{"formula": "zinc-blende MgSe", "sg": "F-43m", "case": "(110) surface, 4.2 Å film", "experimental value": "bulk MgSe (zinc blende, F-43m): band gap = 4.05 eV (300 K)", "xc": "HSE06@PBE", "theoretical energy band gap [eV]": 4.02}
{"formula": "scandium aluminum oxide ScAlO3", "sg": "R32, No. 155", "experimental value": "ScAlO3 (orthorhombic perovskite, Pnma): bulk modulus = 218 GPa (298 K)", "xc": "PBEsol", "bulk modulus B [GPa]": 211}
{"formula": "Ge2N2O (010) surface", "sg": "Cmc21, No. 36", "case": "film 8.8 angstroms in thickness", "xc": "PBE", "ionization potential [eV]": 6.58}
{"formula": "ZnS", "sg": "R3m", "case": "Ag substituting for Zn (site 3 of 4), 1 in 16", "xc": "r2SCAN", "remark": "doubtful: the moment doesn't fit the electron count, so bands are partly filled on this k-mesh", "total magnetization of the cell [μB]": 0.778, "largest atomic spin magnetic moment [μB]": 0.154}
{"formula": "marcasite-type FeSe2 (010) surface", "case": "film 14.5 angstroms in thickness", "xc": "PBE", "remark": "doubtful", "ionization potential [eV]": 4.91}
{"formula": "titanium silicide TiSi", "case": "slab model of the (010) surface, ≈7 Å thick, Si → Al substitution at the outermost Si sites", "xc": "AM05", "electronic density of states near the Fermi level (within about 0.2 eV) [states/eV per atom]": 0.908}
{"formula": "B1 CdO (001) surface", "case": "film 9.6 angstroms in thickness", "xc": "optB86b-vdW", "electronic density of states near the Fermi level (within about 0.2 eV) [states/eV per atom]": 0.066}
{"formula": "indium manganese aluminum germanide InMn2AlGe2", "sg": "P4mm, No. 99", "xc": "WC", "electronic density of states near the Fermi level (within about 0.4 eV) [states/eV per atom]": 0.541, "spin polarisation near the Fermi level [%]": -7.13, "largest atomic spin magnetic moment [μB]": 2.067}
{"formula": "iridium silicide IrSi", "sg": "P213, No. 198", "experimental value": "IrSi (Pnma): volume = 13.99 Å³/atom (diffraction)", "xc": "PBEsol", "average volume per atom [Å^3/atom]": 13.2}
{"formula": "titanium tin sulfide TiSnS4", "sg": "P2/m, No. 10", "case": "2D sheet, layer number N = 1", "xc": "LDA", "remark": "doubtful: it includes the strain energy of another functional's geometry", "formation energy per atom [eV per atom]": -0.86}
{"formula": "W2Nb2S5Se3", "sg": "P3m1, No. 156", "case": "vanadium replacing W (next to 3 S and 3 Se), 25% V substitution", "xc": "HSE06", "total magnetization of the cell [μB]": 2.914, "largest atomic spin magnetic moment [μB]": 1.102}
{"formula": "PdAu intermetallic", "sg": "R-3m, No. 166", "case": "Ag replacing Pd (Ag_Pd), in-plane biaxial strain of +0.8%, (0001) orientation (pseudocubic {111}), 1-in-16 substitution", "xc": "LDA", "electronic density of states near the Fermi level (within about 0.4 eV) [states/eV per atom]": 0.587}
{"formula": "ordered AlP0.5Sb0.5", "sg": "P-4m2, No. 115", "case": "neutral P vacancy (V_P), 32-atom supercell, elemental reference states", "xc": "PET-OMat-S (machine-learned potential)", "ΔE_f [eV]": 3.48}
{"formula": "B4N2AsP", "sg": "P1", "xc": "r2SCAN+D3(BJ)", "average volume per atom [Å^3/atom]": 10.1}
{"formula": "CoAl intermetallic", "sg": "P63/mmc, No. 194", "case": "(10-10) surface, film 7.0 angstroms in thickness", "xc": "PBEsol", "remark": "doubtful: the cells may differ in a second way, such as a distortion that only some of them made, so their differences needn't come from the stated change", "E_surf [J/m^2]": 1.35}
{"formula": "ordered Ba0.5Sr0.5O", "case": "slab model of the (11-20) surface, parent-cubic {110} orientation, thickness of about 8 Å, with replacement of the outermost barium by lead", "xc": "HSE06@PBE", "theoretical energy band gap [eV]": 3.95}
{"formula": "hafnium zirconium titanium oxide HfZrTi2O8", "sg": "I-4, No. 82", "xc": "PBE", "lattice parameter a [Å]": 4.986, "c-axis lattice parameter [Å]": 10.56}
{"formula": "lithium niobium bismuth oxide Li2NbBiO6", "sg": "R-3, No. 148", "xc": "BLYP", "directionally averaged hole effective mass (harmonic mean) [m0]": 2.161}
{"formula": "strontium tin phosphide SrSnP", "sg": "P4/nmm, No. 129", "case": "neutral Sr vacancy (V_Sr), 24-atom supercell", "xc": "PBEsol", "remark": "doubtful: the average over energy may be far from the value at the Fermi level itself, and can even change the other way", "electronic density of states near the Fermi level (within about 0.4 eV) [states/eV per atom]": 0.312}
{"formula": "TiP2O7", "sg": "Pa-3", "case": "Ge substituting for P, 1 in 8", "xc": "LDA", "remark": "doubtful: it includes the strain energy of another functional's geometry", "ΔE_sub [eV]": 4.42}
{"formula": "Hg2CdSeTe2 (11-20) surface", "sg": "P3m1, No. 156", "case": "film 4.6 angstroms in thickness", "xc": "r2SCAN+rVV10", "conduction band minimum below the vacuum level [eV]": 3.67}
{"formula": "aluminum hafnium zirconium carbide Al4HfZrC5", "sg": "Cm, No. 8", "case": "Si replacing C (Si_C) (site 5 of 5), 1 out of 15", "xc": "PBE", "electronic density of states near the Fermi level (within about 0.4 eV) [states/eV per atom]": 0.178}
{"formula": "aluminum indium gallium oxide AlInGa2O6", "sg": "R3, No. 146", "case": "neutral interstitial O (O_i), 40-atom supercell", "xc": "r2SCAN", "largest displacement magnitude among host-lattice atoms [Å]": 0.673}
{"formula": "PdTe2", "sg": "Pa-3", "case": "neutral Te vacancy, 24-atom cell", "xc": "rev-vdW-DF2", "remark": "doubtful", "theoretical highest occupied to lowest unoccupied eigenvalue gap [eV]": 0.000}